Within r²SCAN, intermetallic AuPd2In (space group P3m1, #156) (remark: without LO-TO splitting) is found to have a highest Γ-point phonon frequency of 207 cm-1.

the tungsten molybdenum germanide WMoGe (space group R3m, #160) was studied in GGA-PBEsol, where its bulk elastic modulus equals 204 GPa.

B1 ZrN (+0.75% shear strain between [110] and [001]) was studied in GGA-PBEsol, where its λ_ep equals 0.694 and its mean free path of electrons at room temperature equals 6.090 nm. Experimentally, unstrained ZrN (Fm-3m) has an electron–phonon coupling constant of 0.627 (by McMillan's formula from the critical temperature).

Within GW (G0W0 from PBE), the indium aluminum nitride InAl2N3 (space group P-3m1, #164) is found to have a calculated bandgap energy of 3.6 eV.

Within RPBE, ZnGeN2 (space group R-3m) is found to have a calculated bandgap energy of 0.6 eV. As measured, ZnGeN2 (Pna21) has a band gap of 3.3 eV (approximate value).

cubic AlP (at 1.5 GPa) was studied in GW (G0W0 from PBEsol), where its calculated bandgap energy equals 2.2 eV. Experiment gives AlP (F-43m) at ambient pressure a band gap of 2.5 eV (300 K).

GeO2 (space group I41/amd, #141) was studied in GW (G0W0 from PBE), where its calculated minimum direct energy gap equals 5.160 eV. In the lab, GeO2 (rutile, P42/mnm) shows a band gap of 4.68 eV.

Within GGA-PBE, InAl2SbAs2 (space group I-4m2, #119) is found to have a bulk elastic modulus of 54 GPa.

TaMo3 (space group P4/mmm) was studied in GGA-PBE (remark: doubtful), where its electronic density of states near the Fermi level (within about 0.2 eV) equals 0.524 states/eV per atom.

Within PET-OMAD-S (machine-learned potential), B1 LuN is found to have a modulus of rigidity (Hill average) of 142.2 GPa, a Young's modulus (Voigt–Reuss–Hill average) of 326.1 GPa, an elastic stiffness coefficient c11 of 336.2 GPa, an elastic stiffness coefficient c12 of 62.74 GPa, an elastic stiffness coefficient c44 of 145.9 GPa and a VRH Poisson's ratio of 0.147.

CsCl-type HfOs was studied in AM05, where its bulk elastic modulus equals 245 GPa.

Within revPBE, alpha-alane (AlH3) (at 4.5 GPa) is found to have a calculated minimum direct energy gap of 3.296 eV. Measurements on AlH3 (R-3c) at ambient pressure find an optical gap of 3.72 eV (powder, UV-vis diffuse reflectance absorption edge).

Within GGA-PBEsol, Si2N2O (space group Cmc21, #36) (at 1.5 GPa) is found to have a unit cell dimension a of 8.902 Å, a unit-cell parameter b of 5.493 Å, a c-axis lattice parameter of 4.849 Å, a mass per unit volume of 2.807 g/cm3, a mean NN distance of 1.668 Å and a d_min(O–first shell) of 1.631 Å. In the lab, Si2N2O (Cmc21) shows a = 8.872, b = 5.492, c = 4.849 Å (diffraction, on the paper's own axes). In the lab, Si2N2O (sinoite, Cmc21) at ambient pressure shows a density of 2.84 g/cm³ (calculated density).

Within WC, Rb (space group Im-3m) is found to have an electronic density of states near the Fermi level (within about 0.2 eV) of 0.890 states/eV per atom and a Fermi-surface average of v_F of 7.321 10⁵ m/s.

calcite-type AlBO3 was studied in PET-OMAD-S (machine-learned potential), where its elastic stiffness coefficient c44 equals 101.2 GPa, its VRH Poisson's ratio equals 0.232, its longitudinal wave speed c_L in a polycrystal equals 10.31 km s⁻¹, its aggregate shear-wave velocity V_S equals 6.094 km s⁻¹ and its Debye characteristic temperature from elastic data equals 1008 K.

Within r²SCAN, the gold sulfide Au2S (space group Pn-3m, #224) (at 4 GPa) is found to have a calculated minimum direct energy gap of 2.233 eV.

cubic double perovskite Cs2AgInBr6 was studied in r²SCAN, where its average volume per atom equals 34 A^3/atom.

Within GGA-PBEsol, ordered Nb0.5Ta0.5N (space group P-3m1, #164) is found to have an elastic stiffness coefficient c13 of 165.4 GPa, an elastic stiffness coefficient c33 of 824.6 GPa, an elastic stiffness coefficient c44 of 285.6 GPa, an isotropically averaged Drude plasma energy of 4.596 eV, a ħω_p,ab of 4.805 eV and a Drude plasma frequency for light polarized along c of 4.146 eV.

delta-Al3Ni2 (space group P-3m1) was studied in LDA, where its electronic density of states near the Fermi level (within about 0.2 eV) equals 0.251 states/eV per atom.

rock salt KI (on the lattice of RbI) was studied in PBE0@PBE, where its calculated minimum direct energy gap equals 5.424 eV. Experiment gives unstrained KI (rocksalt, Fm-3m) a band gap of 6.0 eV.

hcp Cd (space group P63/mmc) (+4.5% shear strain between [0001] and [11-20]) was studied in GGA-PBEsol, where its electronic density of states near the Fermi level (within about 0.2 eV) equals 0.250 states/eV per atom, its Fermi-surface average of v_F equals 12.93 10⁵ m/s, its isotropically averaged Drude plasma energy equals 8.216 eV, its (ρλ)_avg over directions equals 10.82 10⁻¹⁶ Ω m², its E_strained − E_unstrained equals 1.590 meV/atom and its shear stress equals 0.598 GPa.

Ag (space group Fm-3m) was studied in WC, where its electronic density of states near the Fermi level (within about 0.4 eV) equals 0.292 states/eV per atom.

ZrSiC2 (space group R3m, #160) (+2.25% uniaxial strain along [0001]) was studied in GGA-PBEsol, where its average volume per atom equals 13 A^3/atom.

Within r²SCAN, hexagonal MgB2 (-1.6% uniaxial strain along [0001]) is found to have an average volume per atom of 9 A^3/atom. Experimentally, unstrained MgB2 (P6/mmm) has a volume of 9.68 Å³/atom (diffraction).

BP (space group P-6m2, #187) was studied in rev-vdW-DF2 (remark: doubtful), where its orientationally averaged effective hole mass (harmonic average) equals 0.324 m_0.

Within GGA-PBEsol, intermetallic YGa2 (space group P6/mmm, #191) is found to have a (ρλ)_avg over directions of 14.31 10⁻¹⁶ Ω m², a basal-plane ρλ of 13.21 10⁻¹⁶ Ω m², a ρλ figure of merit for c-axis transport of 17.16 10⁻¹⁶ Ω m², a VRH Poisson's ratio of 0.209, a longitudinal wave speed c_L in a polycrystal of 5.050 km s⁻¹ and an aggregate shear-wave velocity V_S of 3.064 km s⁻¹.

Within GGA-PBEsol, VWC (space group Pmn21) is found to have a wavenumber of the lowest-lying optical phonon at the Brillouin zone centre (negative if imaginary) of 138.1 cm-1, a λ_ep of 0.381 and a mean free path of electrons at room temperature of 5.791 nm.

Within EAM (force field), intermetallic Au3Pb (space group Pm-3m, #221) is found to have a bulk elastic modulus of 108 GPa.

zinc-blende ZnSe (space group F-43m) (at 1 GPa) was studied in Stillinger-Weber (force field), where its average volume per atom equals 22 A^3/atom. Measurements on ZnSe (F-43m) at ambient pressure find a volume of 22.76 Å³/atom (diffraction).

Within SCAN, the potassium zinc phosphide KZnP (space group P-6m2, #187) is found to have an orientationally averaged effective hole mass (harmonic average) of 0.256 m_0.

Within MACE-MPA-0 (machine-learned potential), tetragonal YC2 (space group I4/mmm, #139) (+2.25% shear strain between [001] and [100]) is found to have a wavenumber of the lowest-lying optical phonon at the Brillouin zone centre (negative if imaginary) of 283.4 cm-1.

ZnIn2 (space group Fm-3m) was studied in GGA-PBEsol, where its electronic density of states near the Fermi level (within about 0.2 eV) equals 0.350 states/eV per atom, its modulus of rigidity (Hill average) equals 13.14 GPa, its Young's modulus (Voigt–Reuss–Hill average) equals 36.24 GPa, its elastic stiffness coefficient c11 equals 71.22 GPa, its elastic stiffness coefficient c12 equals 39.14 GPa and its elastic stiffness coefficient c44 equals 11.50 GPa.